CrGa2Al8 [C2/m] by r2SCAN meta-GGA → Fermi-level density of states 0.34 per eV per atom
DyAgSe2 [P212121] by r2SCAN meta-GGA → electron effective mass m* 0.87 mₑ
Ag2PdCl4 [Cmce] by GW (G₀W₀@r2SCAN) → theoretical direct gap Eg^dir 2.83 eV, quasiparticle weight at the valence band maximum 0.75, Z factor at the conduction band edge 0.72, theoretical energy gap including spin-orbit interaction 2.68 eV, theoretical smallest direct gap including spin–orbit coupling (SOC) 2.81 eV
TlNpF5 [Immm] by r2SCAN meta-GGA → net magnetic moment μ 0.00 Bohr magnetons per atom
SrIn2 [P63/mmc] by r2SCAN meta-GGA → CIE L* 86, a* value 1, CIE b* 4, chroma (C*ab) 4
BaIn2Sn9 [R-3m] by r2SCAN meta-GGA → interband contribution to ε2 at 0.5 eV 139, interband contribution to ε2 at 0.75 eV 92, interband contribution to ε2 at 1 eV 71, interband contribution to ε2 at 1.25 eV 51, interband contribution to ε2 at 1.5 eV 38, interband contribution to ε2 at 2 eV 25
Ru2MnGe [Fm-3m] by r2SCAN meta-GGA → highest spin moment in any atom-centred sphere 3.37 Bohr magnetons; vs experiment: ordered moment 3.8 μB (for Mn, neutron diffraction)
MnPd5Sn [P4/mmm] by r2SCAN meta-GGA (remark: metallic, and in good metals electrons carry most of the heat) → bulk-to-shear modulus ratio 3.04, longitudinal speed of sound 4.54 km s⁻¹, shear sound velocity 2.17 km s⁻¹, average elastic wave velocity vm 2.44 km s⁻¹, ΘD 285 K, minimum lattice thermal conductivity 0.76 W/m·K